Computed values

CrWCl5F [P1]; HSE06 (remark: not the ground state; doubtful); theoretical band-gap energy: 0.41 eV
RuIr [P4/nmm], constrained to the RuNi lattice; PBEsol; N(E) within ~0.2 eV of E_F: 0.732 states/eV per atom; avg. Fermi velocity v_F: 7.466 10⁵ m/s; directionally averaged bare plasma frequency: 10.90 eV; ab-plane unscreened plasma frequency: 11.32 eV; Drude plasma energy ħω_p along the c axis: 10.01 eV; bulk resistivity × MFP, directional mean: 3.765 10⁻¹⁶ Ω m²
SnPbGeTe3 [Cc]; PBEsol (remark: doubtful); harmonic mean of the directional hole effective masses: 0.142 mₑ
V2SiMoC4 [P3m1], (0001) plane strained biaxially by -1.5%; PBEsol; N(E) within ~0.2 eV of E_F: 0.507 states/eV per atom; energy relative to the unstrained structure: 4.308 meV/atom; average in-plane normal stress (+ tensile, − compressive): -4.152 GPa
Sr3Ca3As4P2 [P-62m]; HISS+SOC; CBM effective mass: 0.22 mₑ
MgZr3N [Pmmm], ε_[100] = -2.4%, uniaxial; r²SCAN; cell parameter a: 3.250 Å; cell length b: 4.451 Å; lattice parameter c: 6.511 Å; density: 5.500 g/cm3; mean NN distance: 2.433 Å; shortest center-to-vertex distance in the N coordination polyhedron: 2.225 Å
half-Heusler ScPtSb, (110) plane strained biaxially by -3%; LDA; theoretical band-gap energy: 0.46 eV
Ir5Rh3 [P4/mmm]; HSE06; theoretical band-gap energy: 0.00 eV
Ir6PbGe5 [R32]; r²SCAN; volume per atom: 16.4 A^3/atom
rutile GeO2, (110) plane strained biaxially by -0.75%; PBEsol; energy relative to the unstrained structure: 2.193 meV/atom; average in-plane normal stress (+ tensile, − compressive): -5.049 GPa
La6MnZnN2 [I4/mmm], +2.4% (110) biaxial strain, out-of-plane dimension fixed; PBEsol (remark: without LO-TO splitting); maximum zone-center phonon frequency (no LO-TO splitting): 348 cm⁻¹
HfNb3Ga2N2 [P3m1]; SevenNet-0 (machine-learned potential); volume per atom: 14.8 A^3/atom
Bi2Ge2O7 [C2/m], 12 GPa; PBEsol; lowest q = 0 optical phonon frequency ν_opt (minus sign if imaginary): 50.58 cm⁻¹; ⟨ε_∞⟩: 5.509; long-wavelength refractive index n_∞ averaged over polarisation directions: 2.347
CoC2N2S2 [C2/m], 2 GPa; rVV10 (remark: doubtful); lowest q = 0 optical phonon frequency ν_opt (minus sign if imaginary): 87.16 cm⁻¹
YZrInAl [P4mm]; HSE06; lowest q = 0 optical phonon frequency ν_opt (minus sign if imaginary): 122.4 cm⁻¹
CsCl-type FeSi, (001) plane strained biaxially by +2%; LDA (remark: without LO-TO splitting); maximum zone-center phonon frequency (no LO-TO splitting): 309 cm⁻¹ [expt.: unstrained FeSi (cubic B20, P213): highest zone-centre phonon 454 cm⁻¹ (single crystal, 4 K, far-infrared reflectivity)]